First-principles data

formula; space group; case; observed; functional; remark; result
molybdenum mononitride; P6_3/mmc, No. 194; -; -; HSE12; -; DOS near E_F (about ±0.2 eV) 0.246 states/eV per atom
Y3Ni2MnAl3; P-62m; -; -; DFT-PBEsol; -; "DOS near E_F (about ±0.2 eV) 0.739 states/eV per atom; spin polarisation near the Fermi level 12.88 %; maximum atom-resolved spin moment 2.562 μB"
Ir5Co; Amm2, No. 38; ↑↑↓↓ spin order; -; LDA (VWN); -; magnetic moment per atom 0.0 Bohr magnetons per atom
V2Se3SH2; Pm, No. 6; -; -; PET-OMAD-S+D3(BJ) (machine-learned potential); -; average volume per atom 13 Å³ per atom
CaInCl6; Fm-3m, No. 225; -; -; PET-MAD-S 1.6 (machine-learned potential); -; average volume per atom 36 Å³ per atom
Ba3Ge2Si2; Immm, No. 71; (001) biaxial strain, ε_∥ = +2.25%, ε_⊥ = 0; -; DFT-r2SCAN; doubtful; strain energy 8.518 meV atom⁻¹
Ag2CdSnSTe3; Cm; Cm order with 50% unlike pairs; -; DFT-r2SCAN; -; average volume per atom 31 Å³ per atom
rhombohedral graphite (carbon); R-3m, No. 166; +1% [11-20] uniaxial strain; unstrained C (R-3m): volume = 8.74 Å³/atom (diffraction); DFT (LDA); -; average volume per atom 8 Å³ per atom